First-principles data

manganese(II) tungstate (space group P2/c) / MS2 / isotropic shear modulus: 57.3 GPa / isotropic Young's modulus: 151 GPa / isotropic Poisson's ratio: 0.316 / elastic constant C11: 199 GPa / elastic constant C12: 92.9 GPa / elastic constant C13: 106 GPa
Ba$_6$Al$_4$(B$_6$O$_{13}$)(B$_6$O$_{14}$)(BO$_3$)$_2$ (space group P$\bar{1}$) / LAK / formation energy: -2.9 eV/atom
Cs$_2$Hg$_3$S$_4$ (space group Ibam), geometry optimized at the r²SCAN+rVV10 level / G0W0 from r2SCAN / calculated band gap: 3.3 eV; vs observed: band gap = 2.81 eV (direct)
ilmenite-type manganese(II) titanate / SCAN / lattice constant a: 5.106 Å / lattice constant c: 14.181 Å; vs observed: a = 5.14, c = 14.36 Å (E2_2 (ilmenite type))
TlAsSe2 (space group P2_1/c, No. 14) / MS2 / calculated least direct gap: 1.20 eV
Bi$_2$Fe$_4$O$_9$ (space group Pbam) / optB86b-vdW (remark: in its own antiferromagnetic order) / net magnetic moment: 0.0 μB/atom
α-BiB3O6 (space group C2) / PBE, Reuss's bound, as under hydrostatic pressure (remark: it relaxed far from the starting structure) / bulk modulus: 30 GPa; vs observed: bulk modulus = 38 GPa (high-pressure powder XRD)
D022 niobium trialuminide (space group I4/mmm) / BLYP / lattice constant a: 3.887 Å / lattice constant c: 8.751 Å; vs observed: a = 3.842, c = 8.604 Å (D0_22, polycrystal, about 0.6 at.% Ni dissolved, X-ray diffraction)
YGa2 (space group P6/mmm) / SCAN / formation energy: -0.8 eV/atom; vs observed: formation enthalpy = -204 kJ/mol (give or take 0.024, by direct synthesis calorimetry)
nickel orthotellurate (space group R3) / RPBE / volume: 11 Å³/atom; vs observed: volume = 10.37 Å³/atom (292 K, diffraction)
cubic BZO (space group Pm$\bar{3}$m) / revPBE / elastic constant C33: 273 GPa / elastic constant C44: 82.0 GPa / elastic constant C66: 82.0 GPa
ScRh$_3$ (space group Pm$\bar{3}$m) / HSEsol / net magnetic moment: 0.0 μB/atom
zircon-type neodymium vanadate / optB86b-vdW (remark: without LO-TO splitting) / highest zone-center phonon frequency: 874 cm-1; vs observed: highest zone-centre phonon = 871 cm⁻¹ (zircon, single crystal, 298 K, A1g, highest Raman-active mode)
L10 FePt (space group P4/mmm) / r2SCAN+D3 / lattice constant a: 2.720 Å / lattice constant c: 3.710 Å; vs observed: a = 2.722, c = 3.7 Å (diffraction)
BaFe$_2$Se$_3$ (space group Pnma) / optB86b-vdW / calculated band gap: 0.1 eV; vs observed: band gap = 0.25 eV (single crystal, 300 K, optical conductivity onset from reflectivity)
Na2In2GeS6 (space group Cc) / BEEF-vdW / lattice constant a: 12.377 Å / lattice constant b: 7.965 Å / lattice constant c: 12.605 Å / cell angle β: 108.71 degrees; vs observed: a = 12.165, b = 7.821, c = 12.236 Å (single crystal, 293 K, single-crystal X-ray diffraction, on the paper's own axes)
melilite-type Sr$_2$CdGe$_2$OS$_6$ / BLYP / volume: 26 Å³/atom
Y-124 (Y-124) / revPBE / lattice constant a: 3.914 Å / lattice constant b: 27.959 Å / lattice constant c: 3.908 Å; vs observed: a = 3.869 Å (powder XRD, on the paper's own axes)
Ni3Ti-type TiPd$_3$ / vdW-DF2 / formation energy: -0.6 eV/atom; vs observed: formation enthalpy = -260 kJ/mol (powder, direct synthesis calorimetry)
α-cesium chloride / vdW-DF-cx (remark: without LO-TO splitting) / highest zone-center phonon frequency: 100 cm-1; vs observed: CsCl (Pm-3m): highest zone-centre phonon = 101 cm⁻¹ (film, far-infrared transmission)
hexagonal pentatitanium trisilicide, with r2SCAN cell and atomic positions / RPA / cohesive energy: 5.28 eV per atom
YNiAl (space group P-62m) / revPBE+D3 / formation energy: -0.6 eV/atom
orthorhombic neodymium orthoferrite / PBE+D3 (remark: 4f moments left out) / spin moment of Fe: 3.54 μB; vs observed: ordered moment = 4.57 μB (for Fe, 43 K)
huntite-type yttrium aluminum borate / BEEF-vdW / formation energy: -2.8 eV/atom
stannite CZTSe / r2SCAN+rVV10 / cohesive energy: 3.48 eV per atom
Ba$_3$Bi$_2$TeO$_9$ (space group P$\bar{3}$c1) / r2SCAN+D3 / lattice constant a: 6.195 Å / lattice constant c: 14.731 Å; vs observed: a = 6.183, c = 14.864 Å (diffraction)
barium manganese fluoride (space group Cmc2$_1$) / SCAN / isotropic shear modulus: 22.8 GPa / isotropic Young's modulus: 60.6 GPa / isotropic Poisson's ratio: 0.329 / elastic constant C11: 148 GPa / elastic constant C12: 43.9 GPa / elastic constant C13: 63.7 GPa
BaY2ZnO5 (space group Pnma) / PBEsol / formation energy: -3.0 eV/atom
potassium metavanadate (space group Pbcm) / r2SCAN+D3 / volume: 15 Å³/atom; vs observed: volume = 15.87 Å³/atom (diffraction)
CuP2 (space group P21/c) / PBEsol / formation energy: -0.2 eV/atom; vs observed: formation enthalpy = -121 kJ/mol (298 K)
double perovskite strontium yttrium niobate / HSE06+D3 / volume: 14 Å³/atom; vs observed: volume = 14.05 Å³/atom (293 K, diffraction)
cubic rubidium hexabromotellurate / revPBE+D3 / calculated band gap: 1.9 eV; vs observed: optical gap = 2.07 eV (powder, UV-visible absorption edge)